Calculated properties

Crystal & Symmetry & System & Functional & Calculated band gap E$_g$ [eV] & experiment \\
\hline
Sc$_2$ZrN$_2$ & R$\bar{3}$m & (11$\bar{2}$0) slab, d$_{slab}$ = 11.2 Å & r²SCAN & 0.00 & - \\
L12 Ni$_3$In & - & (311) slab, d$_{slab}$ = 5.6 Å & HSE & 0.00 & bulk Ni3In (P63/mmc): band gap 0 eV (a metal, no gap) \\